First-principles data

SevenNet-l3i5 (machine-learned potential) gives KRuF6 in R-3 a lowest Γ-point phonon frequency excluding acoustic modes (imaginary reported as negative) of 58.44 cm-1.
r2SCAN0 predicts that Ga2AlP2Bi in No. 119 (in the unit cell of Ga2AlP2Sb) has a calculated electronic band gap of 1.50 eV.
hybrid DFT (HSE06) gives Cs2AgAs in No. 63 (under biaxial strain of +3% in the (001) plane) a calculated electronic band gap of 1.66 eV.
SCAN+rVV10 predicts that Pt10GaSn in No. 2 (remark: doubtful: it includes the strain energy of another functional's geometry) has an enthalpy of formation of -0.22 eV per atom.
EV93 predicts that ScTa2Fe3 in P4/mmm has a magnetic moment per atom of 0.18 μB per atom.
DFT-PBEsol gives Ag2LaCu in No. 216 a mean atomic volume of 20.4 Å³ per atom.
evGW0@r2SCAN predicts that Ba2ScO3Cl in No. 129 has a calculated electronic band gap of 5.00 eV.
hybrid DFT (HSE06) predicts that AgLaRu2Ge2 in No. 99 has an electronic DOS in a window of about ±0.2 eV centered on the Fermi energy of 0.201 states/eV per atom.
DFT-PBEsol gives Y3LuO6 in No. 156 a lowest Γ-point phonon frequency excluding acoustic modes (imaginary reported as negative) of 73.41 cm-1, a ⟨ε∞⟩ of 4.532, a κl,avg (300 K) of 3.486 W/(m·K), a lattice thermal conductivity perpendicular to the c axis at 300 K of 3.842 W/(m·K), a lattice thermal conductivity κL along c at 300 K of 2.775 W/(m·K) and a κl,avg (300 K, no isotope scattering) of 3.488 W/(m·K).
r2SCAN+D3(BJ) gives AlS in No. 42 a mean atomic volume of 22.0 Å³ per atom.
DFT-PBEsol gives CdIn2S4 in No. 82 (in the unit cell of CdGa2S4) a hole eff. mass (directional harmonic avg.) of 0.309 m0. Experimentally, unstrained CdIn2S4 (Fd-3m) has a hole mass of 0.3 m_e.
hybrid DFT (HSE06) gives Mg2Pb2S3Se in R3m (remark: without LO-TO splitting) a highest-frequency Γ mode without LO–TO splitting of 335 cm-1.
hybrid DFT (HSE06) predicts that HfTa2WC4 in No. 25 has an electronic DOS in a window of about ±0.2 eV centered on the Fermi energy of 0.257 states/eV per atom.
TM gives GaAl4N2Sb3 in No. 119 an electronic DOS in a window of about ±0.2 eV centered on the Fermi energy of 0.409 states/eV per atom.
r2SCAN+D3(BJ) predicts that Mg2SnS3O in No. 8 has a lowest Γ-point phonon frequency excluding acoustic modes (imaginary reported as negative) of 83.11 cm-1.
DFT (r2SCAN) predicts that Ti4ZnInC2 in P-6m2 has a ρ of 5.715 g/cm³, a mean nearest-neighbour distance of 2.320 Å, a unit-cell parameter a of 3.089 Å, a cell length c of 13.92 Å and a mean distance d_avg of the 6 nearest atoms from the C site of 2.113 Å.
MS-PBEl predicts that CrGe in P213 has an electronic DOS in a window of about ±0.2 eV centered on the Fermi energy of 0.705 states/eV per atom, a near-EF spin polarization of 2.72 % and a largest single-site spin moment (m_max) of 1.861 Bohr magnetons.
HISS predicts that LaPtIn3 in I4mm has a bulk modulus B of 80 GPa.
DFT (r2SCAN) predicts that wurtzite ZnSe in P63mc has a mean atomic volume of 22.7 Å³ per atom. In the lab, it shows a volume of 22.39 Å³/atom (diffraction).
hybrid DFT (HSE06) predicts that GeSi3 in No. 187 (under biaxial strain of -2% in the (0001) plane) has a calculated lowest direct bandgap of 1.806 eV.
HISS+SOC gives MgSnBr6 in No. 148 (under biaxial strain of -1.5% in the (0001) plane) a calculated electronic band gap of 2.74 eV.
DD-RSH-CAM predicts that MgCd2STe2 in No. 156 has a calculated electronic band gap of 1.99 eV.
hybrid DFT (HSE06) gives CeCuGe in No. 194 (under biaxial strain of -1.6% in the (0001) plane) a magnetic moment per atom of 0.34 μB per atom. In experiments on unstrained CeCuGe (P63/mmc), the saturation moment per atom is 0.4 μB (powder, 4.2 K, magnetization to 35 T extrapolated to zero field).
PET-MAD-S 1.6 (machine-learned potential) gives Na2SrSbF in No. 123 a mean atomic volume of 23.0 Å³ per atom.
r2SCAN+D3(BJ)-ATM gives ScGaAl2N4 in No. 156 a conduction-band effective mass of 0.94 m0.
DFT-PBEsol predicts that HfPtRhIn in F-43m has an electronic DOS in a window of about ±0.2 eV centered on the Fermi energy of 0.569 states/eV per atom, a mean Fermi speed of 5.151 10⁵ m/s, an intraband plasma frequency ωp (isotropic average) of 5.025 eV and a direction-averaged resistivity scaling figure of merit (ρ0λ) of 10.93 10⁻¹⁶ Ω m².
PET-OMat-S (machine-learned potential) predicts that LaMg6In2 in No. 123 has a bulk modulus B of 40 GPa.
DFT (r2SCAN) predicts that SrS3 in No. 41 has an enthalpy of formation of -1.22 eV per atom.
DFT (r2SCAN) predicts that KHf2N3 in No. 164 has an enthalpy of formation of -1.70 eV per atom.
SevenNet-0 (machine-learned potential) predicts that FeGa2 in No. 70 has a bulk modulus B of 118 GPa.
PET-MAD-S 1.6 (machine-learned potential) predicts that YPb2 in Cmcm (+1.5% biaxial strain in the (100) plane, other dimensions held) has a strain energy of 4.381 meV/atom and a direction-averaged in-plane stress σip (positive for tension) of 1.586 GPa.
DFT-PBEsol predicts that CoNiCuAl3 in No. 38 has a longitudinal sound velocity vl (polycrystalline) of 6.297 km/s, a transverse elastic wave velocity in the polycrystal of 3.304 km/s and a Debye temperature from elastic wave velocities of 476.8 K.